DFT results

Formula	Space group	System	Method	Theoretical band gap [eV]	experimental value
LaSeO$_3$Cl	#11	-	DFT-r2SCAN	5.14	-
CsYHgBr$_6$	#149	at 1 GPa	DFT-HSE06	3.16	-
Mo$_3$Cr$_5$	#123	-	HISS+SOC	0.00	-
Cs$_2$SnCl$_2$I$_2$	#139	-0.8% biaxial strain in the (100) plane	DFT-PBEsol	1.28	unstrained Cs2SnCl2I2 (I4/mmm): optical gap 2.62 eV
L12 NbZn$_3$	-	-	DFT-PBEsol	0.00	-
Y3AlAs4	R3m	-	DFT-HSE06	1.91	-
CsSnP	#160	-	GW (G0W0 from PBE)	0.91	-
BeAg2SiTe4	I-4	-	revPBE0	2.42	-
IrAl5	Pmmm	-	optPBE-vdW	0.00	-
HfZrO4	Pc	-	DD-r2SCANH	6.18	-
KIrS2	P-3m1	-	DD-r2SCANH	2.32	-
Ag$_2$InBSe$_4$	#82	-	DFT-HSE06	1.53	-